DFT results

At the r²SCAN level, scheelite ScVO$_4$ (remark: without LO-TO splitting) shows a highest zone-center phonon frequency of 839 cm-1. As measured, it has a highest zone-centre phonon of 826.1 cm⁻¹ (powder, Raman).

At the r2SCAN+rVV10 level, Ba$_2$GaBiO (No. 11) shows a mean on site force constant (Ba) of 68 N/m, a mean on site force constant (Ga) of 112 N/m, a mean on site force constant (Bi) of 68 N/m and a mean on site force constant (O) of 105 N/m.

According to HSE06 with spin–orbit coupling, holes in Sr$_4$Ta$_2$O$_9$ (No. 176) (remark: The holes are so heavy that they may hop rather than move in bands, which the calculation assumes) has a highest power factor over relaxation time (300 K) of 9.9 ×10¹⁰ W/(m K² s), a highest power factor over relaxation time (600 K) of 9.4 ×10¹⁰ W/(m K² s) and a highest power factor over relaxation time (900 K) of 9.0 ×10¹⁰ W/(m K² s).

According to r2SCAN with spin–orbit coupling, holes in HfZrO4 (P21) has a highest power factor over relaxation time (300 K) of 14 ×10¹⁰ W/(m K² s), a highest power factor over relaxation time (600 K) of 34 ×10¹⁰ W/(m K² s) and a highest power factor over relaxation time (900 K) of 45 ×10¹⁰ W/(m K² s).

According to r2SCAN with spin–orbit coupling, holes in Ca$_3$Ga$_4$O$_9$ (No. 35) (remark: The holes are so heavy that they may hop rather than move in bands, which the calculation assumes) has a Seebeck coefficient at 900 K (doping 1e+18 per cm³) of 784 μV/K, a Seebeck coefficient at 900 K (doping 1e+19 per cm³) of 586 μV/K, a Seebeck coefficient at 900 K (doping 1e+20 per cm³) of 388 μV/K and a Seebeck coefficient at 900 K (doping 1e+21 per cm³) of 194 μV/K.

According to r2SCAN+rVV10 and r2SCAN, C$_2$H$_2$O$_4$Pb (No. 19) has a strongest infrared line of 1548 cm-1, a strongest infrared line's intensity of 1947 km/mol, a total infrared intensity of 5936 km/mol and a highest polar longitudinal frequency of 3033 cm-1.

At the HSE06 with spin–orbit coupling level, holes in Mg$_4$TeSe$_2$S (No. 115) shows a highest power factor over relaxation time (300 K) of 30 ×10¹⁰ W/(m K² s), a highest power factor over relaxation time (600 K) of 49 ×10¹⁰ W/(m K² s) and a highest power factor over relaxation time (900 K) of 57 ×10¹⁰ W/(m K² s).

At the r2SCAN+rVV10 and r2SCAN level, BaZnSe$_2$ (No. 62) shows a strongest infrared line of 121 cm-1, a strongest infrared line's intensity of 209 km/mol, a total infrared intensity of 724 km/mol and a highest polar longitudinal frequency of 264 cm-1.

At the HSE level, electrons in NdBi2O4I (P4/mmm) shows a Seebeck coefficient at 300 K (doping 1e+18 per cm³) of -321 μV/K, a Seebeck coefficient at 300 K (doping 1e+19 per cm³) of -142 μV/K and a Seebeck coefficient at 300 K (doping 1e+20 per cm³) of -39 μV/K.

According to r²SCAN, CdGeO$_3$ ilmenite has a rms displacement along one axis at 298 K (Cd) of 0.079 Å, a rms displacement along one axis at 298 K (Ge) of 0.062 Å and a rms displacement along one axis at 298 K (O) of 0.077 Å.

At the r²SCAN level, NaHoS$_2$ (No. 166) (at T = 300 K) shows a frequency below which heat is carried (50%) of 68 cm-1 and a frequency below which heat is carried (90%) of 133 cm-1.

At the HSE level, LiAlMo$_2$O$_8$ (No. 2) shows an electronic permittivity of 3.32, a refractive index of 1.82, a birefringence of 0.040, a reflectance below the gap of 0.085 and an electronic polarisability of 15.6 Å³ per formula unit.